formula, space group, case, functional, remark, theoretical VBM–CBM gap [eV], experimental value
wurtzite aluminum arsenide, P63mc, -1% biaxial strain in the (10-10) plane, DFT (PBE), -, 1.59, unstrained AlAs (phase not stated): band gap 2.24 eV (4 K)
TiSi2O6, C222, -, HSEsol, -, 5.84, -
Hf2YCsO6, P4/mmm, -, SCAN, -, 3.39, -
ordered Hf0.75Ti0.25N, Pm-3m, +1.5% biaxial strain in the (001) plane, optB88-vdW, -, 0.00, -
Ca2PbSnF8, P4mm, -, DFT-LDA, -, 3.23, -
ordered Ge0.5Si0.5O2, Cmmm, -, RPBE, -, 2.41, -
VCl, Fm-3m, -, DFT-LDA, not the ground state, 0.00, -
ordered W0.25Mo0.75S2, Pmm2, +0.75% biaxial strain in the (010) plane, HSE06@PBE, -, 1.31, -
zinc silicon nitride, R-3m, +5.4% shear strain between [0001] and [11-20], DFT (PBEsol), -, 1.73, -
hexagonal copper(II) selenide, -, +2% biaxial strain in the (0001) plane, PBE+D4, -, 0.00, -
TiW, Pm-3m, -2.4% uniaxial strain along [111], r2SCAN meta-GGA, -, 0.00, -
manganese(II) bromide, C2/m, on the lattice of MnCl2, HSEsol, -, 3.78, "MnBr2 (P-3m1): band gap 5.1 eV (film, 2 layers, 1.7 K, scanning tunnelling spectroscopy)"
MoWSe2Te2, P3m1, +1% biaxial strain in the (0001) plane, GW (G0W0 from PBE), -, 0.92, -
Mo3FeN4, P2/m, -, LAK, -, 0.00, -
rhombohedral antimony, R-3m, -2.25% uniaxial strain along [1-100], DFT (PBE), -, 0.00, unstrained Sb (amorphous): band gap 0.1 eV
alpha-SnO, P4/nmm, started as P4/nmm, optB86b-vdW, doubtful: so small a gap may close between the k-points, 0.06, "band gap 0.7 eV (indirect, approximate)"
PbCdLi2, F-43m, -, LAK, -, 0.00, -
mercuric bromide, -, sheet, HSE06 hybrid DFT, -, 3.33, -
Ge2SbGaSe5, P3m1, -, r2SCAN meta-GGA, doubtful: the gap is so narrow that the bands may be crossed or inverted, 0.04, -
Ti3W3C5, Cm, "+2.4% biaxial strain in the (001) plane, other dimensions held", WC, -, 0.00, -
Ga5P2As2Sb, I-4m2, +3.6% biaxial strain in the (001) plane, optB88-vdW, -, 0.17, -
NbTaNa2O6, R3, -, HSE06@PBE, -, 4.70, -
Ru3LiSi2, P6/mmm, -, DFT (PBE), -, 0.00, -
W3NbS4Te4, Pm, -1.2% biaxial strain in the (010) plane, optB86b-vdW, -, 0.00, -